r²SCAN+rVV10 gives L12 Ni3Mn (+2% uniaxial strain along [001]) a volume of 11.1 Å³ per atom. When unstrained Ni3Mn (Pm-3m) is measured, the volume is 11.60 Å³/atom (diffraction).

LDA gives CuV3N (Pm-3m, #221) a volume of 11.2 Å³ per atom.